Within LDA, MnS3V in C2/m (remark: doubtful: it includes the strain energy of another functional's geometry) is found to have a formation energy of -0.62 eV per atom.
Within PET-OMAD-S (machine-learned potential), SiC in Pmm2 (remark: doubtful: it includes the strain energy of another functional's geometry) is found to have a formation energy of 0.77 eV per atom. As measured, SiC (F-43m) has a formation enthalpy of -73.1 kJ/mol (give or take 0.033, at 298 K).
HfWS8 in P422 was studied in revTPSS (remark: doubtful: it includes the strain energy of another functional's geometry), where its formation energy equals -0.55 eV per atom.
Within BLYP, BiP3Se2Te4 in Imm2 (remark: doubtful: it includes the strain energy of another functional's geometry) is found to have a formation energy of 0.37 eV per atom.
Within PBE+U, Ca2CrO9P2 in P21/m is found to have a formation energy of -2.95 eV per atom.
Within PBE+U, BaCdFe4O8 in Imm2 is found to have a formation energy of -1.85 eV per atom.
Within rSCAN, PZT 50/50 in P4/mmm (remark: doubtful: it includes the strain energy of another functional's geometry) is found to have a formation energy of -2.63 eV per atom.
InNaO8Re2 in I-4 was studied in PBEsol, where its formation energy equals -1.65 eV per atom.
Within PBE, HfO8Sn3 in Pm is found to have a formation energy of -1.88 eV per atom.
Cl6K2PbSn in P4/mmm was studied in MACE-MPA-0 (machine-learned potential), where its formation energy equals -1.50 eV per atom.
Within PBE, WC-type molybdenum phosphide is found to have a formation energy of -0.68 eV per atom.
Within PBE+D3, AsLiSe2 in C2/m (started as C2/m) is found to have a formation energy of -0.59 eV per atom.